Calculated properties

Within HISS, tetragonal Ba2Pt2InSnGe4 [P4mm, #99] (1:1 superlattice) is found to have a volume per atom of 23.1 Å³ per atom.
tetragonal CaYS2 [P4/mmm, #123] was studied in optB88-vdW, where its theoretical band gap Eg equals 0.00 eV.
In4TeS [C2/m] (2 + 2 superlattice) was studied in DFT-r2SCAN, where its formation energy equals -0.32 eV atom⁻¹.
Al2SeSBrCl [Pm] (1 + 1 superlattice) was studied in GW (G0W0 from HSE06), where its strong-absorption edge at α = 10 × 10⁴ cm⁻¹ equals 6.477 eV, its R at 589 nm equals 10.27 %, its index of refraction at 589 nm equals 1.943, its extinction coefficient κ (λ = 589 nm) equals 0.000, its index of refraction at 193 nm equals 2.618 and its extinction coefficient κ (λ = 193 nm) equals 0.131.
Within DFT-r2SCAN, monoclinic Ba2CPNIBr [Cm, #8] (1:1 superlattice) is found to have a volume per atom of 33.3 Å³ per atom.
orthorhombic SrLiCuO2 [Imma, #74] (1:1 superlattice) was studied in rSCAN (remark: doubtful: it includes the strain energy of another functional's geometry), where its formation energy equals -1.89 eV atom⁻¹.
Within DFT-r2SCAN, cubic Pd2AgSn [Fm-3m, #225] is found to have a formation energy of -0.38 eV atom⁻¹.
Within PET-OMat-S (machine-learned potential), W8CoNi [P4/m] (1 + 1 superlattice) is found to have a B0 of 257 GPa.
As measured, ZrC (Fm-3m) has a volume of 12.98 Å³/atom (298 K, diffraction). rocksalt ZrC was studied in DFT (LDA), where its volume per atom equals 12.4 Å³ per atom.
Within DFT-PBEsol, Y2PdAg [Fm-3m] is found to have a volume per atom of 21.8 Å³ per atom.
tetragonal Ba2ScBiN6 [P4/mmm, #123] (2:2 superlattice) was studied in HISS, where its theoretical band gap Eg equals 0.00 eV.
tetragonal Cs2LaReN4 [I-4, #82] was studied in DFT-PBEsol, where its electron effective mass m* equals 0.56 m0.
Within WC, tetragonal TiCu2Al [P4/mmm, #123] is found to have a near-Fermi-level density of states (DOS, window half-width ≈ 0.4 eV) of 0.610 states/eV per atom, a degree of spin polarisation around EF of 3.78 % and a maximum spin magnetic moment on a single atom of 0.539 Bohr magnetons.
Within DFT-r2SCAN, Mg4Ru2CuAg [P4/mmm] (1 + 1 superlattice) is found to have a near-Fermi-level density of states (DOS, window half-width ≈ 0.4 eV) of 0.451 states/eV per atom.
tetragonal GeSnC [I41md, #109] was studied in DFT-PBEsol, where its theoretical band gap Eg equals 0.00 eV.
A 2D sheet of GeSb2Se4 (two stacked monolayers, same orientation, selenium above deeper-lying selenium) was studied in r²SCAN+rVV10 (remark: doubtful: the k-mesh, or the interpolation on it, may be too coarse), where its work function equals 5.68 eV.
Within DFT-PBEsol, Pd2S [P63/mmc] is found to have a formation energy of -0.20 eV atom⁻¹.
In experiments on BiVO4 (I41/amd), the volume is 14.63 Å³/atom (diffraction). Within DFT-PBEsol, tetragonal zircon BiVO4 is found to have a volume per atom of 14.2 Å³ per atom.
Within MACE-MPA-0 (machine-learned potential), monoclinic AgCuAuI2Br2 [C2, #5] (1:1 superlattice) is found to have a volume per atom of 32.6 Å³ per atom.
monoclinic TaNb2In [P2/m, #10] (1:1 superlattice) was studied in DFT-HSE06, where its theoretical band gap Eg equals 0.00 eV.
Experimentally, AgInS2 (R-3m) has a = 3.772, c = 19.349 Å (293 K, synchrotron powder X-ray diffraction). Experimentally, AgInS2 (chalcopyrite, I-42d) has a density of 5 g/cm³ (low-temperature form). rhombohedral AgInS2 [R-3m, #166] was studied in DFT-PBEsol, where its density equals 6.215 g/cm3, its nearest-neighbor distance averaged over all atoms equals 2.661 Å, its lattice parameter along the a axis equals 3.761 Å, its lattice constant c equals 18.77 Å and its average bond length from S to its 6 closest atoms equals 2.676 Å.
Within DFT-HSE06, tetragonal Sr2Pt4SnGeSi2 [P-4m2, #115] (1:1 superlattice) (remark: doubtful: the cells may differ in a second way, such as a distortion that only some of them made, so their differences needn't come from the stated change) is found to have a near-Fermi-level density of states (DOS, window half-width ≈ 0.4 eV) of 0.357 states/eV per atom.
orthorhombic Cs2Au2TeSe [Amm2, #38] (1:1 superlattice) was studied in DFT-r2SCAN, where its theoretical band gap Eg equals 2.03 eV.
cubic Zr6Al2BC [Fm-3m, #225] (1:1 superlattice) was studied in DFT-r2SCAN, where its density equals 5.448 g/cm3, its nearest-neighbor distance averaged over all atoms equals 2.460 Å, its lattice parameter along the a axis equals 9.130 Å, its average bond length from C to its 6 closest atoms equals 2.263 Å and its average bond length from B to its 6 closest atoms equals 2.302 Å.
Zr8TeSe2S [Cm] (1 + 1 superlattice) was studied in SevenNet-0 (machine-learned potential), where its volume per atom equals 22.2 Å³ per atom.
Within DFT-PBEsol, ZrNbMo2SiGe [P21] (2 + 2 superlattice) is found to have a near-Fermi-level density of states (DOS, window half-width ≈ 0.4 eV) of 0.611 states/eV per atom.
Within TM, monoclinic Ti4InPb [C2/m, #12] (2:2 superlattice) (remark: doubtful: it includes the strain energy of another functional's geometry) is found to have a formation energy of -0.16 eV atom⁻¹.
orthorhombic Y2Fe2In [Cmmm, #65] was studied in DFT-HSE06, where its theoretical band gap Eg equals 0.00 eV.
A sheet of CrSCl was studied in LAK, where its maximum spin magnetic moment on a single atom equals 3.092 Bohr magnetons.
tetragonal MgSe [P42/mnm, #136] was studied in MACE-MPA-0+D3(BJ) (machine-learned potential), where its volume per atom equals 27.1 Å³ per atom.
Within r²SCAN+D3(BJ), a 2D sheet of In2O (bilayer, 180° twist, In above subsurface In) is found to have a work function of 4.26 eV.
NbSeS [C2/m] was studied in HSE06+D3(BJ), where its near-Fermi-level density of states (DOS, window half-width ≈ 0.4 eV) equals 0.406 states/eV per atom.